Computed values

DFT (r2SCAN) gives Sc₂Au₂ZnCu (I4/mmm) a computed energy band gap of 0.00 eV. DD-PBE0 predicts that InAl₂N₃ (P3m1) (under uniaxial strain of -1% in the [0001] direction) has a computed direct band gap of 2.546 eV. WC gives TaPd₂ (Immm) ((100)-plane biaxial strain: -2.25%) an average DOS within approximately ±0.2 eV of the Fermi level of 0.581 states/eV per atom and a mean magnitude of the group velocity on the Fermi surface of 4.751 10⁵ m/s. GFN1-xTB (tight binding) gives In₃Al₂NP₄ (Imm2) an incompressibility of 68 GPa. MACE-MPA-0 (machine-learned potential) predicts that cesium tantalate (R3̄) has an average volume per atom of 19.4 A^3/atom. DFT (r2SCAN) predicts that CsRb2MnO4 (I-4) has an average volume per atom of 23.3 A^3/atom. DFT (r2SCAN) predicts that CaGa6 (P4/mmm) (on the lattice of SrGa6) has a mean nearest-neighbour distance of 2.602 Å and a mean distance d_avg of the 16 nearest atoms from the Ca site of 3.365 Å. DFT (r2SCAN) predicts that MgAgO₂ (Cmmm) has an average DOS within approximately ±0.2 eV of the Fermi level of 0.250 states/eV per atom. hybrid DFT (HSE06) gives CaGaAlS₄ (P4/nbm) (using the SrGaAlS₄ cell parameters) a computed direct band gap of 3.883 eV. DFT (r2SCAN) predicts that ScHfNbO₆ (P3̄1c) has a crystal density of 6.308 g/cm³, a mean nearest-neighbour distance of 2.021 Å, an a of 5.268 Å, a c-axis lattice parameter of 9.033 Å and a mean distance d_avg of the 6 nearest atoms from the Sc site of 2.161 Å. DFT-PBEsol gives LaAu2Si2 (I4/mmm) a crystal density of 9.963 g/cm³, a mean nearest-neighbour distance of 2.660 Å, an a of 4.429 Å, a c-axis lattice parameter of 10.01 Å and a mean distance d_avg of the 8 nearest atoms from the Si site of 2.811 Å. Experimentally, it has a = 4.337, c = 10.18 Å (diffraction). MACE-MPA-0+D3(BJ) (machine-learned potential) gives CuAgAl2C2O2Cl8 (P1) an arithmetic mean of the Voigt and Reuss shear moduli of 3.98 GPa, an E_Hill of 10.16 GPa, a maximum zone-centre vibrational frequency of the computational cell of 2107 cm⁻¹ and a VRH Poisson's ratio of 0.276. PET-OMat-S (machine-learned potential) gives Hg6S3Se2Te (P31m) an incompressibility of 43 GPa. hybrid DFT (HSE06) predicts that HfTiSn4 (I422) has an average DOS within approximately ±0.4 eV of the Fermi level of 0.401 states/eV per atom and a maximum zone-centre vibrational frequency of the computational cell of 247.7 cm⁻¹. DFT-PBEsol predicts that ordered Si₀.₅Ge₀.₅ (P4̄m2) has a computed direct band gap of 0.403 eV. DFT (r2SCAN) gives La₃CuGeSe₇ (P6₃) a formation energy of -1.64 eV/atom. r2SCAN+SOC predicts that CuAgSn (R3̄m) has an average DOS within approximately ±0.2 eV of the Fermi level of 0.300 states/eV per atom. mBJ predicts that Ba₆Se₃TeS₂ (C2/m) has a computed energy band gap of 2.75 eV. PET-OMat-S (machine-learned potential) predicts that YAu₂Ge₂ (I4/mmm) (at a pressure of 6 GPa) has a softest optical mode frequency at q = 0 (negative if unstable) of 32.46 cm⁻¹. DFT-PBEsol gives LaAuS2 (C2/m) a transverse elastic wave velocity in the polycrystal of 1.289 km/s and an elastic Debye temperature θ_D of 144.3 K. evGW@r2SCAN gives K2HfCl2I4 (C2/m) (-2.4% uniaxial strain along [001]) a computed energy band gap of 4.95 eV. DFT-PBEsol predicts that ordered Cd₀.₈Hg₀.₂Te (I4̄) has an elastic constant C13 of 35.84 GPa, an elastic constant C33 of 52.76 GPa, an elastic constant C44 of 19.97 GPa, a VRH Poisson's ratio of 0.347, a longitudinal wave velocity of the polycrystalline aggregate of 3.107 km/s and a transverse elastic wave velocity in the polycrystal of 1.505 km/s. DFT (r2SCAN) gives KSrRhH₆ (F4̄3m) ((110)-plane biaxial strain: +2%) an E_strain of 2.195 meV per atom and an average in-plane normal stress (+ tensile, − compressive) of 1.333 GPa. HLE17 predicts that hexagonal zinc telluride (P6₃mc) ((112̄0)-plane biaxial strain: +1%) has a computed direct band gap of 1.710 eV. Measurements on ZnTe (P63mc) find a band gap of 2.3 eV (nanostructure, micro-photoluminescence of single nanowires at room temperature).